Calculations on orthorhombic Mo1 O6 Ti1 Zn1 (Pbcn, orthorhombic) with r2SCANh (remark: without LO-TO splitting) yield a highest-frequency Γ mode without LO–TO splitting of 914 cm^-1.
Calculations on cubic O2 Si1 (I4̄3m, cubic) with r²SCAN (remark: without LO-TO splitting) yield a highest-frequency Γ mode without LO–TO splitting of 1209 cm^-1. When O2 Si1 (P42/mnm) is measured, the highest zone-centre phonon is 966.2 cm⁻¹ (Raman).
With r2SCAN+rVV10, we obtain for rhombohedral Ag2 Sn2 Te3 (R3̄m, rhombohedral) (remark: without LO-TO splitting) a highest-frequency Γ mode without LO–TO splitting of 143 cm^-1.
Calculations on La8LuSc5Al2O24 (P-1) with r²SCAN (remark: without LO-TO splitting) yield a highest-frequency Γ mode without LO–TO splitting of 706 cm^-1.
Calculations on orthorhombic Na1 O3 Ru1 (Pnma, orthorhombic) with r²SCAN (remark: without LO-TO splitting) yield a highest-frequency Γ mode without LO–TO splitting of 786 cm^-1.
With r2SCANh, we obtain for orthorhombic In2 O5 Ti1 (Pnma, orthorhombic) (remark: without LO-TO splitting) a highest-frequency Γ mode without LO–TO splitting of 829 cm^-1.
Calculations on In3AsSe3 (Cm) with r2SCAN+rVV10 (remark: without LO-TO splitting) yield a highest-frequency Γ mode without LO–TO splitting of 241 cm^-1.
With r2SCANh, we obtain for monoclinic Au1 Ga2 Na1 S4 (Cm, monoclinic) (remark: without LO-TO splitting) a highest-frequency Γ mode without LO–TO splitting of 411 cm^-1.
Calculations on orthorhombic B2 O4 Sr1 (Pbcn, orthorhombic) with r²SCAN (remark: without LO-TO splitting) yield a highest-frequency Γ mode without LO–TO splitting of 1587 cm^-1.
Calculations on monoclinic Lu3 Na1 O12 Rb4 Ta2 (P2₁, monoclinic) with r2SCANh (remark: without LO-TO splitting) yield a highest-frequency Γ mode without LO–TO splitting of 721 cm^-1.
Calculations on witherite (BaCO₃) with HSE (remark: without LO-TO splitting) yield a highest-frequency Γ mode without LO–TO splitting of 1567 cm^-1. Experiment gives it a highest zone-centre phonon of 1520 cm⁻¹ (unpolarised Raman).
Calculations on BSO4F (R3) with r²SCAN (remark: without LO-TO splitting) yield a highest-frequency Γ mode without LO–TO splitting of 1404 cm^-1.
With PBE0, we obtain for trigonal ordered Ba₀.₂₅Sr₁.₇₅GaNbO₆ (P3m1, trigonal) (remark: without LO-TO splitting) a highest-frequency Γ mode without LO–TO splitting of 876 cm^-1.
Calculations on orthorhombic Ag1 Ca1 O4 V1 (Pnma, orthorhombic) with r²SCAN (remark: without LO-TO splitting) yield a highest-frequency Γ mode without LO–TO splitting of 889 cm^-1.
With HSE06+D3, we obtain for rhombohedral Te2 W1 (R3m, rhombohedral) (remark: without LO-TO splitting) a highest-frequency Γ mode without LO–TO splitting of 260 cm^-1.
With r²SCAN, we obtain for tetragonal C2 Li1 N7 Na4 (I4/mmm, tetragonal) (remark: without LO-TO splitting) a highest-frequency Γ mode without LO–TO splitting of 2170 cm^-1.
With HSE, we obtain for triclinic ordered CuBTe₀.₂₅Se₁.₇₅ (P1, triclinic) (remark: without LO-TO splitting) a highest-frequency Γ mode without LO–TO splitting of 643 cm^-1.
With r2SCAN+U, we obtain for LaGdCuO4 (Pbcm) (remark: without LO-TO splitting) a highest-frequency Γ mode without LO–TO splitting of 647 cm^-1.
With r2SCANh, we obtain for AlVO4 (C2/m) (remark: without LO-TO splitting) a highest-frequency Γ mode without LO–TO splitting of 1008 cm^-1.
Calculations on rhombohedral Ca1 Ge3 Se4 (R3, rhombohedral) with B3LYP (remark: without LO-TO splitting) yield a highest-frequency Γ mode without LO–TO splitting of 194 cm^-1.
With r2SCANh, we obtain for rhombohedral Ba2 Ge1 O12 Pb2 Ti3 (R3m, rhombohedral) (remark: without LO-TO splitting) a highest-frequency Γ mode without LO–TO splitting of 803 cm^-1.
With r²SCAN, we obtain for rhombohedral O3 Si1 Zn1 (R3c, rhombohedral) (remark: without LO-TO splitting) a highest-frequency Γ mode without LO–TO splitting of 842 cm^-1.
With r2SCAN+rVV10, we obtain for triclinic Cl8 S10 Sn7 Te3 (P1, triclinic) (remark: without LO-TO splitting) a highest-frequency Γ mode without LO–TO splitting of 404 cm^-1.
With HSE, we obtain for rhombohedral Be2 Mg3 N2 O2 (R3̄m, rhombohedral) (remark: without LO-TO splitting) a highest-frequency Γ mode without LO–TO splitting of 944 cm^-1.